Computed values

formula	space group	system	method	remark	result	measured
NaAg2PS4	I-42m	-	GGA-PBEsol	-	conduction-band effective mass 0.24 mₑ	-
InGaAl8As4P6	Pm	+0.75% biaxial strain in the (001) plane	PET-OMAD-S (machine-learned potential)	-	ΔE vs. the undeformed cell 1.242 meV per atom; mean in-plane normal stress in the tension-positive convention 1.183 GPa	-
Hf6N6TeS2	P-31m	-	r²SCAN	-	Hill shear modulus 84.47 GPa; E_VRH 216.8 GPa; single-crystal elastic constant C11 286.9 GPa; single-crystal elastic constant C12 139.3 GPa; single-crystal elastic constant C13 94.80 GPa	-
WHf2S4Se2	P3m1	-	HSE06+D3(BJ)	doubtful: it includes the strain energy of another functional's geometry	formation energy from the elements -1.24 eV/atom	-
chrysene (C18H12)	-	at 2 GPa	r2SCAN+D3(BJ)	-	atomic volume 8.3 Å³ per atom	C18H12 (C2/c) at ambient pressure: volume 9.49 Å³/atom (125 K, diffraction)
SrCu2O3	Cmmm	+1.2% shear strain between [001] and [010]	SevenNet-l3i5 (machine-learned potential)	-	ΔE vs. the undeformed cell 0.109 meV per atom; shear component of the stress tensor 0.213 GPa	-
HfRhP	Pnma	-	GGA-PBEsol	-	softest optical mode frequency at q = 0 (negative if unstable) 96.84 cm⁻¹	-
HfCoSi	Pnma	-	revTPSS	-	mean density of states in a window of roughly ±0.4 eV centred on E_F 0.669 states/eV per atom	-
CdAs2 (cadmium diarsenide)	I4_122	+1% biaxial strain in the (110) plane	GGA-PBEsol	-	median of the optical transition energies 2.749 eV; ΔE vs. the undeformed cell 1.366 meV per atom; mean in-plane normal stress in the tension-positive convention 0.993 GPa	-
CH3GeNO	Pnma	at 6 GPa	r2SCAN+D3(BJ)	doubtful	m_h* (harmonic average over directions) 1.819 mₑ	-
Fe2CrCSn	P4/mmm	+1% biaxial strain in the (001) plane	GGA-PBEsol	doubtful	magnetocrystalline anisotropy energy (positive for an easy axis) 0.030 meV per atom; uniaxial magnetocrystalline anisotropy constant K_u (positive for easy axis) 0.409 MJ/m³	-
MgCdCoAs2O8	P1	-	HSE	-	largest local spin magnetic moment μ_spin 2.731 Bohr magnetons	-
Ca2Pt2Zn	Immm	-	MACE-MPA-0 (machine-learned potential)	without LO-TO splitting	maximum zone-center phonon frequency (no LO-TO splitting) 192 cm⁻¹	-
Hf2ScN	P6_3/mmc	-	r²SCAN	-	mean density of states in a window of roughly ±0.2 eV centred on E_F 0.832 states/eV per atom	-
Rb2PdPtO4	Amm2	-	GGA-PBEsol	-	formation energy from the elements -0.96 eV/atom	-
1T-VTe2	P-3m1	-1.5% biaxial strain in the (0001) plane	rev-vdW-DF2	-	perpendicular strain ε_⊥ along the (0001) normal 3.134 %	-